Calculated properties

## AuBSe2 (I-42d)
PET-OMat-S (machine-learned potential) results
lowest zone-center optical phonon frequency (negative if imaginary): -30.63 cm-1

## Co5Ti3 (P4/mmm)
vdW-DF-cx results
average DOS within approximately ±0.2 eV of the Fermi level: 1.307 states/eV per atom
DOS spin polarization near E_F: -47.99 %
maximum atom-resolved spin moment: 1.299 Bohr magnetons

## AlBiMg2O6 (R3)
DFT-LDA results
computed smallest valence-to-conduction band gap at the same k-point: 1.418 eV

## LaAlHfO5 (C2/c)
AM05 results
electron effective mass: 0.63 m0

## Cu2SnSiP4 (Ama2)
PET-OMAD-S (machine-learned potential) results
highest Γ-point phonon frequency of the simulation cell: 467.9 cm-1
energy relative to the ordered I-4 structure: 8.674 meV per atom

## C7H5NO5 (P-1)
DD-r2SCANH results
computed bandgap energy: 5.15 eV

## AsHfNiSi (P4/nmm)
r2SCAN meta-GGA results
average DOS within approximately ±0.2 eV of the Fermi level: 0.544 states/eV per atom
DOS spin polarization near E_F: -60.96 %
maximum atom-resolved spin moment: 0.365 Bohr magnetons

## Pt2Au3 (I4/mmm)
HSE06 hybrid DFT results
computed bandgap energy: 0.00 eV

## PtN2 (Pa-3), +1.5% uniaxial strain along [001]
vdW-DF-cx results
remark: doubtful
m_h* (harmonic average over directions): 0.261 m0

## H16O4P2Sn6 (P-1)
r2SCAN+D3(BJ) results
m_h* (harmonic average over directions): 1.391 m0

## CuNi2Rh3 (P3m1)
DFT (PBEsol) results
volume: 12.4 Å3/atom

## Ge2Hf2Zr (P4/mbm)
r2SCAN meta-GGA results
average DOS within approximately ±0.2 eV of the Fermi level: 0.668 states/eV per atom

## Bi2O3Sb2 (R-3m)
vdW-DF3-opt2 results
average DOS within approximately ±0.2 eV of the Fermi level: 0.156 states/eV per atom

## BeMg2SeTe2 (Imm2)
HSE06 hybrid DFT results
unit-cell edge length a: 4.166 Å
unit cell dimension b: 12.90 Å
lattice parameter c: 6.055 Å
mass per unit volume: 3.998 g/cm^3
mean nearest-neighbour distance: 2.468 Å
shortest Te–neighbor distance in the first coordination shell: 2.437 Å

## Ba2OTe (P4/nmm), (001) plane strained biaxially by -2%
r2SCAN meta-GGA results
volume: 31.3 Å3/atom
measured: unstrained Ba2OTe (P4/nmm): volume 31.49 Å³/atom (200 K, diffraction)

## CuInSn (R-3m)
DFT (PBEsol) results
volume: 21.0 Å3/atom

## Ni2RhSc4Zn (R-3m)
SevenNet-0 (machine-learned potential) results
G_H: 17.52 GPa
modulus of elasticity (Hill average): 49.51 GPa
second-order elastic constant C11: 121.1 GPa
second-order elastic constant C12: 86.91 GPa
second-order elastic constant C13: 80.64 GPa
second-order elastic constant C33: 117.2 GPa

## ordered HfS1.5Te0.5 (C2/m)
HSE06+D3(BJ) results
computed bandgap energy: 0.45 eV

## ordered Zn0.5Cd0.5O2 (P2_1/c)
r2SCAN meta-GGA results
E_f: -0.79 eV atom⁻¹

## MgPRb (P4/nmm)
DFT (PBEsol) results
remark: without LO-TO splitting
ω_max(Γ): 334 cm-1

## CaSn2O5 (C2/c)
rigid-ion Morse (force field) results
remark: without LO-TO splitting
ω_max(Γ): 833 cm-1

## Ba2Sc2O5 (Pbam), at 2 GPa
DFT (PBEsol) results
median optical transition energy E_med: 7.964 eV

## Pd4Pt3 (R3), at the lattice parameters of Pt3Ni4
r2SCAN meta-GGA results
average DOS within approximately ±0.2 eV of the Fermi level: 1.462 states/eV per atom
G_H: 109.7 GPa
modulus of elasticity (Hill average): 306.1 GPa
second-order elastic constant C11: 684.6 GPa
second-order elastic constant C12: 412.8 GPa
second-order elastic constant C13: 371.9 GPa

## Ag4Mg5Tl (P4/mmm)
r2SCAN meta-GGA results
reflectance at 589 nm: 80.84 %
n(589 nm): 1.230
k (589 nm): 4.551
n(193 nm): 0.546
k (193 nm): 1.423

## GeNi2O4 (Fd-3m), uniaxial strain ε = +3% along [110]
HSE06 hybrid DFT results
maximum atom-resolved spin moment: 1.715 Bohr magnetons
energy relative to the unstrained structure: 6.600 meV per atom
tension-positive uniaxial stress: 7.125 GPa
measured: unstrained GeNi2O4 (cubic, Fd-3m): ordered moment 2.2 μB (for Ni, 4.2 K)

## orthorhombic BaO3Si, (001) plane strained biaxially by -2.4%
SCAN0 results
onset energy of strong light absorption (abs. coeff. 10/μm): 8.530 eV
reflectance at 589 nm: 5.834 %
n(589 nm): 1.637
k (589 nm): 0.000
n(193 nm): 1.779
k (193 nm): 0.000
measured: unstrained BaO3Si (P212121): refractive index 1.67

## ordered CdSn0.5Ge0.5PAs (C2)
vdW-DF-C09 results
computed bandgap energy: 0.00 eV

## Al4Ga2P3Sb3 (P-4m2), (001) plane strained biaxially by -2.4%
HSE12s results
computed smallest valence-to-conduction band gap at the same k-point: 1.090 eV
m_h* (harmonic average over directions): 0.223 m0

## LiAg6Al (P4/mmm)
r2SCAN meta-GGA results
E_f: -0.09 eV atom⁻¹

## Al2GeSe (I-42d), pressurized to 4 GPa
GW (G0W0@PBEsol) results
computed bandgap energy: 1.70 eV

## L12 Ni3Sn (Pm-3m), +2.4% uniaxial strain along [001], other dimensions held
DFT (PBEsol) results
computed bandgap energy: 0.00 eV
measured: unstrained Ni3Sn (P63/mmc): band gap 0 eV (metallic, no gap)

## MnCo4Ga5 (P4/mmm)
AM05 results
remark: doubtful: it includes the strain energy of another functional's geometry
E_f: -0.28 eV atom⁻¹